Simulation summary

## YScF6 (Fm-3m, no. 225), with the lattice vectors of YGaF6
HSE06 results
computed minimum direct band gap: 9.799 eV

## Rb4HClBr2 (P2/m, no. 10)
PBEsol results
Debye temperature from elastic constants: 154.0 K

## CdNiC2O6 (R-3, no. 148)
r²SCAN+rVV10 results
hole effective mass (harmonic mean over directions): 1.799 m0
largest atomic spin magnetic moment: 1.711 Bohr magnetons

## FeGa2S4 (C2/m)
BEEF-vdW results
mean atomic volume: 20 Å^3/atom
expt.: FeGa2S4 (P-3m1): volume 19.91 Å³/atom (diffraction)

## Ta8Si3C (P-3m1, no. 164)
PBEsol results
density of states within about 0.4 eV of the Fermi energy: 0.505 states/eV per atom
highest Gamma-point phonon wavenumber of the calculated cell: 524.3 cm⁻¹
ΔH_mix relative to Ta2C (P-3m1) and Ta2Si (P-3m1): 148.9 meV atom⁻¹

## MgZn4Se3Te2 (R3m)
LDA results
remark: doubtful: it includes the strain energy of another functional's geometry
enthalpy of formation: -0.6 eV/atom

## Cs2PoI6 (I4/m, no. 87), +4.5% biaxial strain in (001), no Poisson relaxation
HSE06 results
computed minimum direct band gap: 2.483 eV

## Au2TiAl (Fm-3m, no. 225), with the lattice vectors of Zr2TiAl
PBEsol+DMFT results
highest long-lived on-site d-electron moment in the paramagnetic (PM) phase: 0.340 Bohr magnetons
largest instantaneous d-electron local moment: 1.684 Bohr magnetons
mass enhancement m*/m: 1.288

## Cd4GeS5 (I4/mmm, no. 139), with the lattice vectors of Cd4SnS5
r²SCAN+SOC results
density of states within about 0.2 eV of the Fermi energy: 0.035 states/eV per atom

## IrMnTe4 (P2/m, no. 10)
rVV10 results
bulk modulus B0: 46 GPa

## Ba2SrCdS4 (Cmmm, no. 65)
r²SCAN results
electron band mass: 0.26 m0

## Ga2AlPSb2 (Imm2, no. 44)
r²SCAN results
aggregate compressional wave velocity VP: 4.942 km s⁻¹
polycrystalline shear wave velocity: 2.869 km s⁻¹
Debye temperature from elastic constants: 320.3 K

## Na2Fe2OSe2 (I4/mmm, no. 139)
WC results
enthalpy of formation: -0.8 eV/atom

## Sc3Co (P63/mmc, no. 194), with the lattice vectors of Sc3Sn
MVS results
remark: doubtful: the cells may be in different spin or electronic states, so their differences needn't come from the stated change
density of states within about 0.2 eV of the Fermi energy: 1.388 states/eV per atom

## Ti2InN (R-3m, no. 166)
r²SCAN results
remark: without LO-TO splitting
ω_max(Γ): 576 cm⁻¹

## Ta4Ti2C3 (P3m1)
PBEsol results
remark: without LO-TO splitting
ω_max(Γ): 672 cm⁻¹

## Al2SnO5 (Cmcm)
B3LYP results
computed minimum direct band gap: 5.529 eV

## Pb7S2SeTe4 (R3m, no. 160)
PBEsol results
C13: 38.69 GPa
C33: 69.72 GPa
C44: 46.63 GPa
Poisson's ratio (Voigt–Reuss–Hill average): 0.260
aggregate compressional wave velocity VP: 3.262 km s⁻¹
polycrystalline shear wave velocity: 1.858 km s⁻¹

## TiNbVW (F-43m, no. 216), -1.5% isotropic strain within the (001) plane
r²SCAN+rVV10 results
mean atomic volume: 16 Å^3/atom

## MgLa4Al (P4/mmm, no. 123)
WC results
remark: doubtful
density of states within about 0.2 eV of the Fermi energy: 1.350 states/eV per atom

## δ-GaSe (P63mc)
r²SCAN+D3(BJ) results
mean atomic volume: 25 Å^3/atom
expt.: volume 24.41 Å³/atom (diffraction)

## Ag2TeI4 (I4/m, no. 87), +1.6% biaxial strain in (100), no Poisson relaxation
GFN1-xTB (tight binding) results
lowest ω_opt(Γ) (< 0 if imaginary): 36.91 cm⁻¹

## Mg3ZnZr4Bi4 (I4mm, no. 107)
PBEsol results
remark: without LO-TO splitting
ω_max(Γ): 245 cm⁻¹

## In4PAsSb2 (Cm, no. 8)
HSE06 results
density of states within about 0.4 eV of the Fermi energy: 0.039 states/eV per atom